First-principles data

At the r2SCAN level, CaWO4 (calcium tungsten oxide) (I4_1/a, tetragonal) (remark: the highest polar mode's) shows an ωTO(Γ) of 803 cm-1.

According to PBE+D3, KSi2P3 (C2/c, monoclinic) has a calculated bandgap of 1.00 eV.

At the r²SCANh level, zinc-blende BSb (r²SCAN-relaxed geometry) shows a calculated bandgap of 1.28 eV.

According to r²SCANh, AgAuTe4 (P2/c) has a B0 of 32 GPa. Measurements on it find a bulk modulus of 41.1 GPa (low-pressure monoclinic P2/c, single crystal, 300 K, high-pressure XRD).

According to PBEsol, zinc-blende CdS (F-43m) has an enthalpy of formation of -0.64 eV atom⁻¹. When it is measured, the formation enthalpy is -147.6 kJ/mol (powder, 298 K, oxide melt drop solution calorimetry).

According to HSE06, α-NbO2 (I41/a) has a calculated minimum direct energy gap of 1.60 eV.

At the B3LYP level, CePO4 (P21/c) shows a C33 of 157 GPa, a C44 of 50.0 GPa and a C66 of 46.0 GPa.

At the vdW-DF-cx level, KF (Fm-3m) shows a C33 of 66.4 GPa, a C44 of 12.6 GPa and a C66 of 12.6 GPa. As measured, KF (Fm-3m) has a C44 of 12.5 GPa (cubic, single crystal, 298 K).

At the RPBE level, rock-salt BaO (Fm-3m) (remark: of the electrons alone, at long wavelengths) shows a n of 2.03 and an optical birefringence of 0.000. Experimentally, it has a refractive index of 1.98 (rock-salt, at 589 nm).

According to LAK, orthorhombic YFeO3 (Pnma, orthorhombic) (r2SCAN+U relaxed structure) has a calculated minimum direct energy gap of 2.12 eV. Measurements on YFeO3 (Pnma) find a band gap of 2.6 eV.

According to PBEsol, VMoO5 (P4/n) (remark: in its own antiferromagnetic order) has a magnetic moment of 0.00 μB per atom.

At the r2SCAN level, Ba5In4Te4S7 (Imm2, orthorhombic) shows a lattice parameter along the a axis of 4.411 Å, a lattice constant b of 39.498 Å and a unit-cell edge length c of 7.428 Å. As measured, it has a = 4.376, b = 39.11, c = 7.345 Å (293 K, diffraction, on the paper's own axes).

According to PBE, W18O49 (tungsten oxide) (P2/m, monoclinic) has a m_spin(W) of 0.00 μ_B.

According to PBEsol, BaCuSF (P4/nmm, tetragonal) has an enthalpy of formation of -2.10 eV atom⁻¹.

According to HLE17, BaSn2S5 (barium tin sulfide) (Pccn, orthorhombic) (at the r2SCAN+rVV10 geometry) has a calculated minimum direct energy gap of 1.92 eV.

At the PBE0 level, Cs2SnP2Se6 (P21/c) shows a lattice parameter along the a axis of 10.321 Å, a lattice constant b of 13.242 Å, a unit-cell edge length c of 11.499 Å and a unit-cell angle β of 94.83 deg.

According to MS2, Co2Al5 intermetallic (P6_3/mmc, hexagonal) has a magnetic moment of 0.00 μB per atom.

According to vdW-DF3-opt2, USi3 (Pm-3m) has a lattice parameter along the a axis of 4.020 Å. When it is measured, a = 4.04 Å (Cu3Au type).

At the rev-vdW-DF2 level, T′-Nd2CuO4 (I4/mmm, tetragonal) (remark: 4f levels left out) shows a calculated bandgap of 0.00 eV.

According to RPBE, Co2Si (cobalt silicide) (Pnma, orthorhombic) has a magnetic moment of 0.29 μB per atom.

According to B3LYP, tetragonal CsO2 (I4/mmm, tetragonal) has a V/N of 25.5 Å³/atom. In the lab, CsO2 (I4/mmm) shows a volume of 24.55 Å³/atom (diffraction).

At the r²SCAN0 level, MnPSe3 (R-3, rhombohedral) shows a V/N of 25.0 Å³/atom.

At the r²SCAN+rVV10 level, cubic perovskite RbCaF3 shows a B0 of 58 GPa. Measurements on it find a bulk modulus of 50.33 GPa (cubic perovskite, 298 K, adiabatic, from single-crystal elastic constants, ultrasonic pulse).

At the r²SCAN+rVV10 level, spinel ZnGa2O4 shows a static dielectric constant of 10.3. In experiments on it, the static permittivity is 9.8 (spinel, at 9 GHz, depends on ceramic density).

At the rVV10 level, CdIn2S4 (cadmium indium sulfide) (Fd-3m, cubic) shows an enthalpy of formation of -0.64 eV atom⁻¹.

According to r²SCAN0, MnSiO3 (P2_1/c, monoclinic) has a lattice parameter along the a axis of 9.551 Å, a lattice constant b of 9.185 Å, a unit-cell edge length c of 5.299 Å and a unit-cell angle β of 102.82 deg.

At the HSEsol level, ThOTe (P4/nmm, tetragonal) shows a lattice parameter along the a axis of 4.099 Å and a unit-cell edge length c of 7.496 Å. Measurements on it find a = 4.118, c = 7.549 Å (PbFCl type).

At the mTASK level, Ag3VO4 (C2/c) (on the r2SCAN structure) shows a calculated bandgap of 1.81 eV.

According to RPBE, PdSn2 intermetallic (I4_1/acd, tetragonal) has a lattice parameter along the a axis of 6.652 Å and a unit-cell edge length c of 25.072 Å. As measured, PdSn2 (I41/acd) has a = 6.492, c = 24.363 Å (tetragonal, powder XRD).

According to r²SCAN+rVV10, monoclinic ZnWO4 has a C33 of 308 GPa, a C44 of 71.3 GPa and a C66 of 32.4 GPa.

According to r²SCANh, PtCu3 (Pm-3m) has an enthalpy of formation of -0.18 eV atom⁻¹. As measured, it has a formation enthalpy of -43.19 kJ/mol, or -0.1119 eV/atom (powder, direct synthesis calorimetry).

According to r²SCAN+rVV10, corrected for spin-orbit coupling, L12 ThRh3 has an enthalpy of formation of -0.74 eV atom⁻¹. Measurements on it find a formation enthalpy of -321.7 kJ/mol (cubic, 298 K).